How well do first-principles methods describe C6H6AsBrO3 (P21/c)?

Volume
- calculated, r2SCAN+rVV10: 11.21 Å³/atom
- lab: 11.80 Å³/atom (200 K, diffraction)